Computed values

| Crystal | Symmetry | Case | experiment | Theory | Volume per atom [Å³ per atom] |
|---|---|---|---|---|---|
| K2NiF4-type Ca2SiO4 | - | - | Ca2SiO4 (P21/c): volume 12.24 Å³/atom (diffraction) | hybrid DFT (HSE06) | 10.6 |
| cubic Ba2AuBi | Fm-3m | - | - | PET-OMAD-S (machine-learned potential) | 34.7 |
| Ca2AlTaO6 | R-3 | - | - | r²SCAN+D3(BJ)-ATM | 11.0 |
| tetragonal In4BiSb3 | I4mm | - | - | r²SCAN-L | 30.3 |
| cubic Y6Al2O | Fm-3m | - | - | SevenNet-l3i5 (machine-learned potential) | 24.3 |
| trigonal In6PAs3Sb2 | P3m1 | - | - | DFT (r2SCAN) | 30.2 |
| rhombohedral ScGaO3 | R-3 | - | - | PET-MAD-S 1.6 (machine-learned potential) | 10.7 |
| monoclinic Zn2SnSe2S2 | C2 | - | - | PET-OMat-S (machine-learned potential) | 25.1 |
| AlB2-type HfB2 | P6/mmm | - | volume 9.90 Å³/atom (diffraction) | OFR2 | 9.8 |
| rhombohedral KMg4P3 | R-3m | - | - | PBEsol+D3 | 22.7 |
| rhombohedral Ga5N3As2 | R3m | ε_biax = +1% in the (10-10) plane | - | DFT (r2SCAN) | 15.7 |
| monoclinic PbMgCd2Zn2Se6 | Cm | - | - | HISS | 26.6 |
| GeS2-II | - | - | volume 22.88 Å³/atom (diffraction) | optB88-vdW | 23.6 |
| YScCS | P63mc | - | - | mBEEF | 17.4 |
| monoclinic CoCu2Al3 | C2/m | - | - | hybrid DFT (HSE06) | 12.4 |
| tetragonal AuCu2Zn | I-4m2 | - | - | PET-OMat-S (machine-learned potential) | 14.0 |
| LaIBr2 | Cmc21 | - | - | vdW-DF3-opt2 | 34.0 |
| monoclinic CdIn2SiAs3P | Cm | - | - | DFT (r2SCAN) | 25.5 |
| cubic TiCoBi | F-43m | - | - | PET-OMAD-S (machine-learned potential) | 17.5 |
| Cs4Ca2Te3S | Cm | - | - | DFT (PBEsol) | 45.2 |
| monoclinic Li2YSbTeSe3 | Pm | - | - | DFT (r2SCAN) | 24.9 |
| hexagonal AuCuSc2O4 | P-6m2 | pressure: 4 GPa | - | PET-OMAD-S (machine-learned potential) | 12.7 |
| Hf3TaC | Pm-3m | - | - | HISS | 18.2 |
| cubic LuCu4In | F-43m | - | - | SevenNet-0 (machine-learned potential) | 15.4 |
| rocksalt CdS | Fm-3m | ε_[111] = +1%, uniaxial | unstrained CdS (F-43m): volume 24.81 Å³/atom (diffraction) | MS-B86bl | 20.8 |
| TaGa2Al | I4/mmm | - | - | DFT (r2SCAN) | 15.5 |
| monoclinic ordered Cd0.5Hg0.5Se | Cm | - | - | DFT-LDA | 27.8 |
| orthorhombic NaYSeTe | I2_12_12_1 | ε_biax = -0.8% in the (001) plane | - | PET-MAD-S 1.6 (machine-learned potential) | 33.2 |
| tetragonal Nb3Al | P4/mmm | - | - | PET-OMat-S (machine-learned potential) | 17.7 |
| monoclinic SrH2PbO2Cl2 | Cm | - | - | hybrid DFT (HSE06) | 18.3 |
| Ga2B2N2SbAs | Cm | - | - | hybrid DFT (HSE06) | 13.8 |
| Sc6RhP2 | P-62m | - | - | DFT-LDA | 18.0 |